{"formula": "Al2BPAs2", "sg": "P3m1", "case": "+1% biaxial strain in the (0001) plane", "xc": "PBEsol", "volume [A^3/atom]": 19.3}
{"formula": "BiLa2", "sg": "I4/mmm", "xc": "PET-MAD-S 1.6 (machine-learned potential)", "volume [A^3/atom]": 34.0}
{"formula": "Sc6Se3TeO2", "sg": "C2/m", "xc": "r²SCAN+D3(BJ)", "volume [A^3/atom]": 17.7}
{"formula": "Ti3Cu3NbTa", "sg": "P4mm", "xc": "HSE06", "volume [A^3/atom]": 15.4}
{"formula": "GaN", "sg": "P4_2/mnm", "xc": "r2SCAN", "volume [A^3/atom]": 11.9, "measured": "GaN (P63mc): volume = 11.52 Å³/atom (diffraction)"}
{"formula": "RuVNbC", "sg": "P-3m1", "xc": "r2SCAN", "volume [A^3/atom]": 12.6}
{"formula": "Zr3Y3Sb2As4", "sg": "P-1", "xc": "HSE06", "volume [A^3/atom]": 23.5}
{"formula": "RuTa5", "sg": "Cmmm", "xc": "r2SCAN", "volume [A^3/atom]": 17.1}
{"formula": "KO", "sg": "P4_2/mnm", "xc": "PBEsol", "remark": "doubtful: two programs disagree under PBEsol", "volume [A^3/atom]": 21.0, "measured": "KO (Cmce): volume = 19.10 Å³/atom (diffraction)"}
{"formula": "CdZnGe2P3As", "sg": "P1", "xc": "r2SCAN", "volume [A^3/atom]": 21.8}
{"formula": "SnZnCa", "sg": "P6_3mc", "case": "at 0.5 GPa", "xc": "PBEsol+D3(BJ)", "volume [A^3/atom]": 21.5, "measured": "SnZnCa (P63mc) at ambient pressure: volume = 23.86 Å³/atom (diffraction)"}
{"formula": "Al", "sg": "Cmcm", "xc": "MS-PBEl", "volume [A^3/atom]": 17.6, "measured": "Al (Fm-3m): volume = 16.60 Å³/atom (diffraction)"}
{"formula": "TaZr2C3", "sg": "P-3m1", "xc": "PBEsol", "volume [A^3/atom]": 12.1}
{"formula": "NbO", "sg": "Pm-3m", "case": "+0.5% uniaxial strain along [111]", "xc": "PBEsol", "volume [A^3/atom]": 12.3, "measured": "unstrained NbO (Pm-3m): volume = 12.44 Å³/atom (diffraction)"}
{"formula": "SnCuCl6", "sg": "R-3", "xc": "r2SCAN", "volume [A^3/atom]": 22.9}
{"formula": "PtTa2S4Se2", "sg": "C2/m", "xc": "r²SCAN+D3(BJ)", "volume [A^3/atom]": 20.2}
{"formula": "CuAlTe2", "sg": "R3m", "xc": "PBEsol", "volume [A^3/atom]": 26.9}
{"formula": "AlP", "sg": "P42/mnm", "case": "+0.5% biaxial strain in the (100) plane", "xc": "rSCAN", "volume [A^3/atom]": 21.5}
{"formula": "L12 Rh3Ta", "sg": "Pm-3m", "case": "+1.2% uniaxial strain along [001]", "xc": "LDA", "volume [A^3/atom]": 14.1, "measured": "unstrained Rh3Ta (Pm-3m): volume = 14.38 Å³/atom (diffraction)"}
{"formula": "PdAl2", "sg": "P-62m", "xc": "PBEsol", "volume [A^3/atom]": 15.0}
{"formula": "AgNiHf", "sg": "I4mm", "xc": "LAK", "volume [A^3/atom]": 17.0}
{"formula": "HfTaIn4", "sg": "P4/mmm", "case": "+2% biaxial strain in the (001) plane", "xc": "HISS+SOC", "volume [A^3/atom]": 22.8}
{"formula": "SnCd3SeTe3", "sg": "P4/mmm", "xc": "PBEsol", "volume [A^3/atom]": 26.8}
{"formula": "CdSi", "sg": "Cmcm", "xc": "r²SCAN-L", "volume [A^3/atom]": 22.7}
{"formula": "Sn4Ge3Si3", "sg": "R3m", "xc": "PET-OMAD-S (machine-learned potential)", "volume [A^3/atom]": 26.3}
{"formula": "W2ZrS5Se", "sg": "Cm", "case": "at 4.5 GPa", "xc": "rVV10", "volume [A^3/atom]": 19.1}
{"formula": "Ga3AlP4", "sg": "P-4m2", "case": "-0.75% biaxial strain in the (001) plane", "xc": "GFN1-xTB (tight binding)", "volume [A^3/atom]": 22.1}
{"formula": "Al4AgMg", "sg": "C2/m", "case": "+1.6% biaxial strain in the (001) plane", "xc": "PBEsol", "volume [A^3/atom]": 17.3}
{"formula": "ZnBaO2", "sg": "Cmcm", "xc": "AM05", "volume [A^3/atom]": 15.3, "measured": "ZnBaO2 (P3121): volume = 17.00 Å³/atom (diffraction)"}
{"formula": "SnGe2Pb2", "sg": "Cm", "xc": "HSE06", "volume [A^3/atom]": 32.1}
{"formula": "CdZn5STe2Se3", "sg": "Cm", "xc": "PBEsol", "volume [A^3/atom]": 24.5}
{"formula": "MgCu2SiSeSTe2", "sg": "Cm", "xc": "PBEsol", "volume [A^3/atom]": 23.2}